Formula; Symmetry; Case; Theory; Calculated VBM–CBM gap [eV]; measured
tetragonal AgGa₃P₂Se₂; P4̄m2; -; SOGGA11-X; 3.48; -
rhombohedral ordered Ga₀.₅Al₀.₅O; R3̄m; -2.4% uniaxial strain parallel to [11̄00]; GGA-PBEsol; 0.00; -
Ge2STe; R-3m; -; DFT-LDA; 0.19; -
tetragonal Ti₂Sn; I4/mmm; -; WC; 0.00; -
tetragonal K₂PoI₆; I4/m; -; HSE; 2.45; -
trigonal MoVS₂Se₂; P3m1; external pressure of 4 GPa; r2SCAN+D3(BJ); 0.00; -
orthorhombic Ca₂NiPtIn₄; Amm2; -; r²SCAN; 0.00; -
monoclinic Ca₃ZnO₄; Pm; -; BLYP; 2.09; -
monoclinic Bi₂Te₂S; C2/m; -; r2SCAN+D4; 0.64; Bi2Te2S (R-3m): band gap = 0.22 eV (polycrystal, from the Seebeck coefficient against temperature)
tetragonal PbCdSn₂Sb₄; I4̄; (001) plane strained biaxially by +1.6%, remaining dimensions unchanged; GGA-PBEsol; 0.00; -
tetragonal ordered AlP₀.₅As₀.₅; P4̄m2; +1.2% uniaxial strain parallel to [001]; GGA-PBEsol; 1.07; -
orthorhombic SrPtZnSi₂; F222; -; HSE; 0.00; -
VTa3CN3; P3m1; on the lattice of VW3CN3; DFT-LDA; 0.00; -
rhombohedral In₂Sc₂AlN₅; R3m; -; r2SCANh; 2.10; -
orthorhombic Zr₂Al₃Ge; Pmm2; -; HSE12s; 0.00; -
hexagonal IrCuAl₂; P6₃mc; -; LAK; 0.00; -